Calculated properties

Within DFT-PBEsol, NiRuAl3 in I4mm is found to have a mean density of states in a window of roughly ±0.4 eV centred on E_F of 0.292 states/eV per atom and an energy relative to the Cmmm ordering of -44.09 meV/atom.

Hf3Sn in Pm-3m was studied in SCAN, where its theoretical band-gap energy equals 0.00 eV.

Y2SO6 in I-42m was studied in rMS-RPBEl, where its formation energy per atom equals -2.54 eV/atom.

Zr2Pt6B in Fm-3m was studied in vdW-DF3-opt1, where its mean density of states in a window of roughly ±0.2 eV centred on E_F equals 1.114 states/eV per atom.

CsFeI3 in P63/mmc (no spin) was studied in hybrid DFT (HSE06), where its theoretical direct band gap equals 3.276 eV.

Within DFT (r2SCAN), Ti2NbCu6Al3 in P4/mmm (-1.5% biaxial strain in the (001) plane, other dimensions held) (remark: doubtful) is found to have a strain energy of 6.523 meV/atom and an average in-plane normal stress (+ tensile, − compressive) of -5.228 GPa.

Within r²SCAN+rVV10, cubic perovskite potassium manganese chloride (-2% biaxial strain in the (111) plane) (remark: doubtful) is found to have a directionally averaged hole effective mass (harmonic mean) of 1.137 m_0.

Pd4Ni4Si3Ge in I4mm was studied in DFT-PBEsol (remark: without LO-TO splitting), where its ω_max(Γ) equals 424 cm^-1.

Within DFT-PBEsol, Pt7Ni in I4/mmm (remark: not the ground state) is found to have a crystal density of 20.33 g/cm³, an average nearest-neighbour interatomic distance of 2.736 angstrom, a lattice parameter along the a axis of 5.472 angstrom, a lattice constant c of 7.768 angstrom and an avg. NN distance at the Ni site (12 neighbors) of 2.740 angstrom.

Within PET-OMat-S (machine-learned potential), Hf2CrMn3 in R-3m (-1.2% biaxial strain in the (10-10) plane) is found to have an atomic volume of 14.2 Å3/atom.

UFe4Si4 in I4/m (+2.4% biaxial strain in the (001) plane) was studied in PET-OMat-S (machine-learned potential) (remark: not the ground state), where its atomic volume equals 14.2 Å3/atom.

Within DFT (r2SCAN), LiMgFeO3 in Imm2 (-0.75% uniaxial strain along [001]) (remark: doubtful) is found to have a directionally averaged hole effective mass (harmonic mean) of 1.472 m_0.

Within DFT-PBEsol, praseodymium oxyselenide (Pr2O2Se) in P-3m1 is found to have a formation energy per atom of -3.06 eV/atom.

Within optB86b-vdW, ZrGa2-type TiAl2 is found to have a mean density of states in a window of roughly ±0.2 eV centred on E_F of 0.445 states/eV per atom.

TiTa2Mo5 in I4/mmm (-1.6% uniaxial strain along [110]) was studied in DFT (LDA), where its mean density of states in a window of roughly ±0.2 eV centred on E_F equals 0.763 states/eV per atom.

Sn2H2Cl4 in P21/c (at 1 GPa) was studied in DD-RSH-CAM, where its theoretical direct band gap equals 5.526 eV.

Within SevenNet-0 (machine-learned potential), Y3Ni2AgAl3 in P-62m is found to have a B_0 of 82 GPa.

Within DFT (r2SCAN), Ni2GeS4 in Fd-3m is found to have a lattice parameter along the a axis of 9.772 angstrom, a crystal density of 4.530 g/cm³, an average nearest-neighbour interatomic distance of 2.327 angstrom, a shortest S–X distance (X in the first shell) of 2.327 angstrom and a distance from S to its farthest first-shell neighbor of 2.328 angstrom.

1T-titanium diselenide (at 4 GPa, started as octahedral (1T)) was studied in GAM, where its theoretical band-gap energy equals 0.00 eV. Measurements on TiSe2 (1T, normal state (1x1x1), P-3m1) at ambient pressure find a band gap of 0.08 eV (300 K, ARPES).

ilmenite-type zinc metatitanate (+3% biaxial strain in the (0001) plane) was studied in hybrid DFT (HSE06), where its lattice parameter along the a axis equals 5.225 angstrom, its lattice constant c equals 13.62 angstrom, its crystal density equals 4.987 g/cm³, its average nearest-neighbour interatomic distance equals 1.926 angstrom, its shortest O–X distance (X in the first shell) equals 1.892 angstrom and its distance from O to its farthest first-shell neighbor equals 2.292 angstrom. When unstrained ZnTiO3 (R-3) is measured, a = 5.078, c = 13.924 Å (single crystal, single-crystal X-ray diffraction). When unstrained ZnTiO3 (R-3) is measured, the density is 5.16 g/cm³.

Within SCAN, BaVNiP2 in I-4m2 (+2% biaxial strain in the (001) plane, other dimensions held) is found to have a net magnetic moment μ of 0.21 μB per atom.

Within DFT (r2SCAN), Bi2FeAlO6 in P4/mmm is found to have a R(589 nm) of 27.76 %, a refractive index at 589 nm of 3.227, a k (589 nm) of 0.024, a refractive index at 193 nm of 1.773 and a k (193 nm) of 2.224.

Ca6IrO in P-31m was studied in DFT (r2SCAN), where its crystal density equals 2.913 g/cm³, its average nearest-neighbour interatomic distance equals 2.528 angstrom, its lattice parameter along the a axis equals 6.631 angstrom, its lattice constant c equals 6.718 angstrom and its avg. NN distance at the Ca site (2 neighbors) equals 2.606 angstrom.

Cr3Fe in Cmcm (-0.8% biaxial strain in the (001) plane) was studied in MVS (remark: doubtful: the cells may be in different spin or electronic states, so their differences needn't come from the stated change), where its mean density of states in a window of roughly ±0.2 eV centred on E_F equals 0.857 states/eV per atom.

Within DFT (r2SCAN), LaGeNbO6 in P-31c is found to have a C33 of 180.8 GPa, a C44 of 55.41 GPa, a Voigt-Reuss-Hill Poisson ratio ν_VRH of 0.333, an isotropic aggregate V_P of 6.397 km s⁻¹, a transverse sound velocity v_t of the polycrystalline aggregate of 3.200 km s⁻¹ and a θ_D from the mean sound velocity of 451.8 K.

AgGa2S3I in Cm was studied in DFT-PBEsol, where its Voigt–Reuss–Hill shear modulus equals 18.24 GPa, its E_Hill equals 47.54 GPa, its Voigt-Reuss-Hill Poisson ratio ν_VRH equals 0.303, its isotropic aggregate V_P equals 3.735 km s⁻¹ and its transverse sound velocity v_t of the polycrystalline aggregate equals 1.985 km s⁻¹.

hexagonal lithium antimonide was studied in DFT-PBEsol, where its lowest q = 0 optical phonon frequency ν_opt (minus sign if imaginary) equals 54.10 cm^-1, its one-third of the trace of the high-frequency dielectric tensor equals 8.318 and its static refractive index n(0) averaged over directions equals 2.884.

davemaoite (calcium metasilicate) in Pm-3m (-4.5% uniaxial strain along [001], other dimensions held) was studied in PBEsol+D3, where its directionally averaged hole effective mass (harmonic mean) equals 0.845 m_0, its strain energy equals 26.50 meV/atom and its tension-positive uniaxial stress equals -22.17 GPa.

Within DFT-PBEsol, K2RuI6 in Fm-3m (remark: doubtful: the smearing may have much effect on the result) is found to have a net magnetic moment μ of 0.22 μB per atom.

Cr6IrRh in Pm-3 (+2% biaxial strain in the (001) plane, other dimensions held) was studied in v2-sregTM, where its mean density of states in a window of roughly ±0.2 eV centred on E_F equals 1.605 states/eV per atom.

C26H10F4S4 in P2_1/c (at 1 GPa) was studied in r²SCAN+D3(BJ), where its lattice parameter along the a axis equals 3.676 angstrom, its unit-cell parameter b equals 12.19 angstrom, its lattice constant c equals 21.04 angstrom, its crystal density equals 1.880 g/cm³, its average nearest-neighbour interatomic distance equals 1.270 angstrom and its shortest S–X distance (X in the first shell) equals 1.702 angstrom.

Within DFT-PBEsol, Au2AgSn in R3m is found to have an atomic volume of 20.6 Å3/atom.